{"compound": "L12 Fe3Ni", "system": "under uniaxial strain of +1% in the [001] direction, other dimensions fixed", "method": "MACE-MPA-0 (machine-learned potential)", "elastic strain energy [meV/atom]": 0.562, "axial stress under uniaxial loading (tensile positive) [GPa]": 1.546}
{"compound": "Cd5Be3Te8", "space_group": "Cm, #8", "method": "PET-OMAD-S (machine-learned potential)", "G_H [GPa]": 18.71, "E_VRH [GPa]": 49.26, "VRH Poisson's ratio": 0.316, "polycrystalline longitudinal sound velocity [km/s]": 3.484, "isotropic aggregate V_S [km/s]": 1.807, "θ_D from elastic constants [K]": 195.6}
{"compound": "Ba3ZrTi2O9", "space_group": "Pmm2", "system": "+3.6% biaxial strain in the (001) plane", "method": "DFT-PBE", "elastic strain energy [meV/atom]": 29.08, "average in-plane stress (tensile positive) [GPa]": 8.981}
{"compound": "CoPt2Ni", "space_group": "Cm, #8", "method": "DFT-PBE", "remark": "doubtful: it includes the strain energy of another functional's geometry", "ΔE_f [eV atom⁻¹]": -0.06}
{"compound": "Sn2Si4C5Ge", "space_group": "Cm", "method": "DFT (r2SCAN)", "minimum distance from C to its nearest neighbors [angstrom]": 1.854, "maximum distance from C to its first-shell neighbors [angstrom]": 1.986}
{"compound": "TiGe2", "space_group": "Cmcm", "method": "SCAN", "remark": "doubtful: it includes the strain energy of another functional's geometry", "ΔE_f [eV atom⁻¹]": -0.47}
{"compound": "barium magnesium fluoride", "space_group": "R-3m, #166", "experimental value": "BaMgF4 (Cmc21): volume = 14.50 Å³/atom (200 K, diffraction)", "method": "DFT-PBEsol", "volume [Å3/atom]": 14.7}
{"compound": "Mg2Zn", "space_group": "P-6m2", "method": "BLYP", "calculated bandgap energy [eV]": 0.00}
{"compound": "Sn2Re2S7Se", "space_group": "P3m1, #156", "system": "(0001) in-plane biaxial strain of +2%", "method": "PBE+D3(BJ)", "unit-cell edge length a [angstrom]": 3.505, "c-axis lattice parameter [angstrom]": 23.29, "D_calc [g/cm^3]": 6.120, "average nearest-neighbor distance [angstrom]": 2.527, "minimum distance from Se to its nearest neighbors [angstrom]": 2.547, "maximum distance from Se to its first-shell neighbors [angstrom]": 2.547}
{"compound": "TaNbO5", "space_group": "Pm, #6", "system": "at a pressure of 3 GPa", "method": "HSE06@PBE", "calculated smallest direct gap [eV]": 4.381}
{"compound": "TaNbCo4", "space_group": "F-43m", "method": "MACE-MPA-0 (machine-learned potential)", "polycrystalline longitudinal sound velocity [km/s]": 5.574, "isotropic aggregate V_S [km/s]": 2.643, "θ_D from elastic constants [K]": 378.7}
{"compound": "Cs5AgSe3", "space_group": "P-62m", "method": "DFT (LDA)", "remark": "doubtful: it includes the strain energy of another functional's geometry", "ΔE_f [eV atom⁻¹]": -0.85}
{"compound": "GaAl3N4", "space_group": "P-43m", "method": "DFT (r2SCAN)", "ΔE_f [eV atom⁻¹]": -1.37}
{"compound": "MnZnTiO4", "space_group": "Imma, #74", "method": "rigid-ion Morse (force field)", "remark": "without LO-TO splitting", "maximum zone-center phonon frequency (no LO-TO splitting) [cm-1]": 759}
{"compound": "Na2YAuI6", "space_group": "Fm-3m", "method": "revPBE", "volume [Å3/atom]": 43.5}
{"compound": "titanium trifluoride", "system": "free-standing 2D crystal", "method": "HSEsol", "maximum atom-resolved spin moment [Bohr magnetons]": 0.930}